- Ta$_5$V in #65: PBEsol room-temperature resistivity 20.3 μΩ·cm
- As$_2$In$_3$NaTe$_2$ in #115: PET-OMat-S (machine-learned potential) shear modulus (VRH average) 6.81 GPa, Young's modulus E in the Hill approximation 19.01 GPa, elastic modulus C$_{11}$ 57.70 GPa, elastic modulus C$_{12}$ 11.26 GPa, elastic modulus C$_{13}$ 22.64 GPa, elastic modulus C$_{33}$ 46.66 GPa
- GaV2C in No. 160: r2SCAN phonon-limited basal-plane resistivity at room temperature 14.40 μΩ·cm, phonon-limited resistivity along the c axis at room temperature 67.41 μΩ·cm, electron-phonon coupling constant λ 0.295, electronic mean free path at room temperature 6.728 nm
- FeSi in #221, (110)-plane biaxial strain: -1%: TM cell volume per atom 10.1 A^3/atom
- CdGa$_4$O$_8$Zn in #160: LDA (remark: doubtful) direction-averaged hole mass m$_h$ (harmonic mean) 2.283 m_0
- CuHfInNi in #216, (001)-plane biaxial strain: -3%: r2SCAN lowest ω$_{opt}$(Γ) (< 0 if imaginary) 133.8 1/cm
- HfSe$_6$TiZr in #149: r2SCAN+SOC calculated smallest direct gap 0.684 eV
- Cs2SeSO5 in P1: evGW0@r2SCAN calculated smallest direct gap 7.100 eV
- KPS2 in P-3m1: LDA calculated smallest direct gap 1.357 eV
- ScPt2Al in P63/mmc, on the lattice of ScPt2Sn: LDA electronic DOS in a window of about ±0.2 eV centered on the Fermi energy 0.652 states/eV per atom
- Sr2IrH5 in I4mm: MS1 cell volume per atom 14.1 A^3/atom
- Ti6TaMoGe4 in C2/m: LDA (remark: doubtful: it includes the strain energy of another functional's geometry) enthalpy of mixing ΔH$_{mix}$ from the Cmmm end members Ti$_3$MoGe$_2$ and Ti$_3$TaGe$_2$ 2.056 meV/atom
- stannite Cu2ZnSiS4 in I-42m: PET-OMAD-S (machine-learned potential) compression modulus 88 GPa
- SrZnGaN in P4/nmm: v2-sregTM (remark: doubtful) electronic DOS in a window of about ±0.2 eV centered on the Fermi energy 0.271 states/eV per atom
- 2H-YCuO2 in P63/mmc, -1% biaxial strain in the (0001) plane: r2SCAN+rVV10 calculated band gap 2.95 eV [measured: unstrained YCuO2 (phase not stated): optical gap = 3.5 eV]
- GaIn$_2$P$_2$Sb in #119, external pressure of 2 GPa: HSEsol calculated band gap 0.85 eV
- Cu$_2$PtRh in #65, lattice fixed to that of PtAgCu$_2$: optB86b-vdW total magnetic moment per atom 0.00 μB/atom
- AsCaNZn in #129, lattice fixed to that of CaNiAsN: HSE06 electronic DOS in a window of about ±0.2 eV centered on the Fermi energy 0.123 states/eV per atom
- BaBiFMg in #129: PBEsol formation enthalpy -1.90 eV atom⁻¹
- Mn$_3$Pt$_2$ in #123: PET-OMat-S (machine-learned potential) (remark: not the ground state) elastic modulus C$_{44}$ 83.99 GPa, ν$_{VRH}$ 0.333, polycrystalline longitudinal sound velocity 4.254 km s⁻¹, v$_t$ (polycrystal) 2.126 km s⁻¹, Debye temperature derived from elastic moduli 290.6 K
- Li$_2$PtSc in #123, external pressure of 10 GPa: PBEsol lowest ω$_{opt}$(Γ) (< 0 if imaginary) 114.4 1/cm
- 6H-CSi in #186, external pressure of 5 GPa: HSE06 calculated band gap 2.94 eV [measured: CSi (6H, P63mc) at ambient pressure: band gap = 3.03 eV (300 K)]
- Br$_3$CaIK$_2$ in #8, uniaxially strained by +1% along [010]: MACE-MPA-0 (machine-learned potential) strain energy E$_s$ 0.299 meV/atom, σ (uniaxial, tension positive) 0.258 GPa
- B2 InRh, (110)-plane biaxial strain: -1.6%: HISS cell volume per atom 15.9 A^3/atom [measured: unstrained InRh (Pm-3m): volume = 16.32 Å³/atom (diffraction)]